Calculated properties

When indium(III) antimonide (P6<sub>3</sub>/mmc) is calculated with PET-OMat-S (machine-learned potential), the bulk modulus B is 44 GPa. In experiments on InSb (F-43m), the bulk modulus is 46.7 GPa (298 K, from single-crystal elastic constants).

When orthorhombic SrNbO<sub>3</sub> is calculated with BLYP, the DOS near E<sub>F</sub> (about ±0.4 eV) is 0.262 states/eV per atom.

We ran SevenNet-0 (machine-learned potential) on titania(B) (C2/m) and found that its atomic volume is 12.2 Å^3/atom. Measurements on TiO2 (P42/mnm) find a volume of 10.41 Å³/atom (diffraction).

We ran GGA-PBE on MnOTe (Imm2) and found that its net spin moment is 0.00 Bohr magnetons per atom.

When rock salt hafnium mononitride is calculated with r2SCAN meta-GGA, the DOS near E<sub>F</sub> (about ±0.2 eV) is 0.296 states/eV per atom, the mean Fermi speed is 11.13 10⁵ m/s, the shear modulus (VRH average) is 168.3 GPa, the Hill Young's modulus E<sub>H</sub> is 423.7 GPa, the C<sub>11</sub> is 630.6 GPa and the C<sub>12</sub> is 123.3 GPa. Measurements on it find a shear modulus of 174 GPa (rock salt), a Young's modulus of 530 GPa (fcc), a C11 of 679 GPa (rock salt) and a C12 of 119 GPa (295 K, neutron scattering).

When ordered Sn<sub>0.1</sub>Si<sub>0.4</sub>Ge<sub>0.5</sub> (I-4m2) is calculated with PET-OMAD-S (machine-learned potential), the bulk modulus B is 69 GPa.

When ordered Ta<sub>0.2</sub>Nb<sub>0.8</sub>C (C2/m) is calculated with GGA-PBE, the DOS near E<sub>F</sub> (about ±0.2 eV) is 0.346 states/eV per atom.

When SnSb (P63/mmc) is calculated with GGA-PBEsol, the DOS near E<sub>F</sub> (about ±0.4 eV) is 0.464 states/eV per atom.

We ran GGA-PBE on Ni3 Pt1 Si4 (Pm) (-0.5% biaxial strain parallel to (100)) and found that its atomic volume is 13.0 Å^3/atom.

We ran PET-OMat-S+D3(BJ) (machine-learned potential) on Mo3 S6 Se2 W1 (Cm) (pressure: 6 GPa) and found that its atomic volume is 16.6 Å^3/atom.

We ran GGA-PBEsol on Fe1 Nb1 O6 Pb2 (Pmm2) (opposite spins on successive (100) layers) and found that its volumetric mass density is 8.361 g/cm³ and its mean nearest-neighbour distance is 2.003 Å. In the lab, PbNb0.5Fe0.5O3 (alloy, rhombohedral perovskite, R3m) shows a density of 8.47 g/cm³ (ceramic, 298 K, X-ray density, X-ray diffraction).

We ran GLLB-SC on a 2D sheet of Pb1 S2 Sn1 and found that its theoretical min. direct gap is 2.575 eV.

When ordered Cs<sub>0.25</sub>K<sub>0.75</sub>Cl (Pm-3m) is calculated with CHGNet 0.3.0 (machine-learned potential), the atomic volume is 35.4 Å^3/atom.

We ran GGA-PBE on Mn1 O6 Sr2 Zr1 (P4/mmm) (remark: not the ground state) and found that its net spin moment is 0.30 Bohr magnetons per atom.

We ran PET-OMAD-S (machine-learned potential) on monoclinic WO3 (P21/c) (+2.4% shear strain between [010] and [100]) (remark: doubtful: the cells may differ in a second way, such as a distortion that only some of them made, so their differences needn't come from the stated change) and found that its energy relative to the unstrained structure is 3.508 meV/atom and its shear stress component is 1.415 GPa.

When Cd5PbS5Se (P3m1) (at 0.5 GPa) is calculated with PBEsol0, the theoretical min. direct gap is 2.256 eV.

When SbGa2AlN4 (P-42m) is calculated with GGA-PBEsol, the DOS near E<sub>F</sub> (about ±0.2 eV) is 0.272 states/eV per atom.

We ran r2SCAN meta-GGA on O5 Ti1 W1 (Pmn2<sub>1</sub>) (+0.75% shear deformation between [010] and [100]) and found that its mean nearest-neighbour distance is 1.809 Å, its distance from titanium to the closest atom in its first coordination shell is 1.704 Å and its maximum distance from Ti to its first-shell neighbors is 1.704 Å.

We ran MACE-MPA-0 (machine-learned potential) on Co2 Fe3 Pt1 (P-3m1) and found that its heat of formation is -0.06 eV atom⁻¹.

When Cu3Au-type MnZn<sub>3</sub> (cell parameters taken from VZn<sub>3</sub>) is calculated with PBE+SOC, the DOS near E<sub>F</sub> (about ±0.2 eV) is 0.550 states/eV per atom, the mean Fermi speed is 4.417 10⁵ m/s and the highest spin moment of any atom is 2.914 Bohr magnetons. Measurements on unstrained MnZn3 (α) find an ordered moment of 2.5 μB (for Mn, neutron diffraction).

When TaNi2 (I4/mmm) is calculated with r2SCAN meta-GGA (remark: doubtful: it includes the strain energy of another functional's geometry), the heat of formation is -0.31 eV atom⁻¹.

When zinc blende Si<sub>0.5</sub>Ge<sub>0.5</sub> (F-43m) is calculated with SevenNet-l3i5 (machine-learned potential), the bulk modulus B is 79 GPa.

When As1 Ga1 P2 Se6 (R3) is calculated with vdW-DF-cx, the theoretical min. direct gap is 0.772 eV.

When a sheet of MoReS3Se (-1% biaxial strain in its plane) is calculated with GGA-PBE (remark: doubtful), the E<sub>vac</sub> − E<sub>F</sub> is 4.19 eV.